First-principles data

Crystal; Symmetry; Case; experimental value; Theory; Remark; Result
Cd2Hg4S3Se3; Cm, no. 8; -1.6% biaxial strain in the (100) plane; -; r²SCAN; -; calculated VBM–CBM gap 0.00 eV
Ti3SiB; Cmcm, no. 63; at 6 GPa; -; AM05; -; calculated VBM–CBM gap 0.00 eV
Mo3Ru2; R-3m, no. 166; -; -; LDA; doubtful: it includes the strain energy of another functional's geometry; E_f 0.24 eV per atom
KGaPbS4; I-4, no. 82; -; -; BEEF-vdW; -; CBM effective mass 0.84 m₀
Hf2SnV2Te10; P-3m1; -; -; r²SCAN; -; net magnetic moment μ 0.19 Bohr magnetons per atom
ordered Sn0.5Si0.5O2; P312, no. 149; -1.5% biaxial strain in the (0001) plane; -; r²SCAN; doubtful: the cell's symmetry or starting geometry may have kept it from a lower structure; "hole effective mass (harmonic mean over directions) 1.492 m₀; strain-induced change in total energy 4.935 meV/atom; ⟨σ∥⟩ (tension positive) -2.505 GPa"
Ge3S2Te4; P3m1, no. 156; -; -; r²SCAN; -; electronic DOS in a window of about ±0.2 eV centered on the Fermi energy 0.617 states/eV per atom
PtAgF6; C2/m, no. 12; -; -; r²SCAN; -; "electronic DOS in a window of about ±0.4 eV centered on the Fermi energy 0.512 states/eV per atom; total energy with respect to the R-3 structure 20.89 meV/atom"
V5CoSi2; P-4m2; +1.2% uniaxial strain along [110]; -; LDA; -; electronic DOS in a window of about ±0.2 eV centered on the Fermi energy 0.777 states/eV per atom
LaAlTeSe; Pm; -; -; HSE06; -; "lattice constant a 4.369 angstrom; b-axis lattice constant 12.90 angstrom; lattice parameter c 6.127 angstrom; ρ 5.718 g cm⁻³; mean NN distance 2.732 angstrom; angle β between the conventional lattice vectors a and c 110.0 °"
Pd2Cu5; C2/c, no. 15; -; -; SevenNet-l3i5 (machine-learned potential); -; mean atomic volume 12.9 Å3/atom
FeCo4Sn; C2/m, no. 12; -; -; PBEsol; -; "ρ 9.544 g cm⁻³; mean NN distance 2.457 angstrom; lattice constant a 8.066 angstrom; b-axis lattice constant 3.530 angstrom; lattice parameter c 5.282 angstrom; angle β between the conventional lattice vectors a and c 108.4 °"
CoTi2Te4; C2/m, no. 12; -; -; MACE-MPA-0 (machine-learned potential); -; mean atomic volume 22.4 Å3/atom
HfTiCoIn; P4mm, no. 99; +2% uniaxial strain along [110], other dimensions held; -; SevenNet-l3i5 (machine-learned potential); -; "strain-induced change in total energy 3.553 meV/atom; uniaxial stress (+ tensile, − compressive) 3.177 GPa"
Mn6InGa3Al2; Cm, no. 8; -; -; MS0; -; "electronic DOS in a window of about ±0.4 eV centered on the Fermi energy 0.432 states/eV per atom; spin polarization near EF -34.24 %; largest local spin magnetic moment μ_spin 2.708 μB"
Ti5FeSn2O; Cm, no. 8; -; -; SOGGA; -; net magnetic moment μ 0.30 Bohr magnetons per atom
CaMg5As4; P-3m1, no. 164; +2% biaxial strain in the (0001) plane; -; PET-MAD-S 1.6 (machine-learned potential); -; "strain-induced change in total energy 7.116 meV/atom; ⟨σ∥⟩ (tension positive) 2.470 GPa"
Co2NiGa; P4/mmm; -; -; r²SCAN; without LO-TO splitting; highest Γ-point phonon frequency 284 cm^-1
Sr2RhPtSi2; P-4m2, no. 115; on the lattice of Sr2RhCoSi2; -; PBEsol+DMFT; -; "largest paramagnetic-state d-shell local moment at long times 0.000 μB; largest instantaneous d-electron local moment 1.145 μB; m*/m_band 1.012"
CrCo4; I4/m, no. 87; -; -; MACE-MPA-0 (machine-learned potential); -; E_f 0.06 eV per atom
Hg5MgS3Se3; P3m1, no. 156; -; -; r²SCAN; -; E_f -0.42 eV per atom
SnPt3Te8; P2/m, no. 10; -3% biaxial strain in the (010) plane; -; r²SCAN; -; mean atomic volume 26.7 Å3/atom
MnAl2Sn; P63/mmc; -; -; PBEsol; -; electronic DOS in a window of about ±0.2 eV centered on the Fermi energy 0.680 states/eV per atom
cubic trivanadium silicide; -; -; -; GW (G0W0 from PBE); -; electronic DOS in a window of about ±0.2 eV centered on the Fermi energy 1.294 states/eV per atom
V7Ni; Im-3m; -; -; HSE06; without LO-TO splitting; highest Γ-point phonon frequency 301 cm^-1
Ca2CdPBi; Cmc21; -2.25% uniaxial strain along [100], other dimensions held; -; SevenNet-l3i5 (machine-learned potential); doubtful: it relaxed to a cell whose proportions differ from the given one's by over 8%; "strain-induced change in total energy 2.887 meV/atom; uniaxial stress (+ tensile, − compressive) -1.530 GPa"
SrCd2As2; P-3m1, no. 164; +1.6% uniaxial strain along [0001]; -; r²SCAN; -; calculated smallest direct gap 0.612 eV
MoGe2; P6222; -1.5% biaxial strain in the (0001) plane; unstrained MoGe2 (Pnma): volume = 15.65 Å³/atom (diffraction); PET-OMAD-S (machine-learned potential); -; mean atomic volume 14.5 Å3/atom
Ti2NbSiGe5; C2, no. 5; at 2 GPa; -; HSE06; -; calculated VBM–CBM gap 0.00 eV
BaSrCu3O5; C2/m, no. 12; C2/m order with 80% unlike pairs; -; r²SCAN; -; E_f -1.66 eV per atom
CuInSnTe4; I-4, no. 82; -; -; MACE-MPA-0 (machine-learned potential); -; lowest zone-center optical phonon frequency (negative if imaginary) 47.56 cm^-1
Co2NiIn2; R3m, no. 160; -; -; HSE06; -; calculated VBM–CBM gap 0.00 eV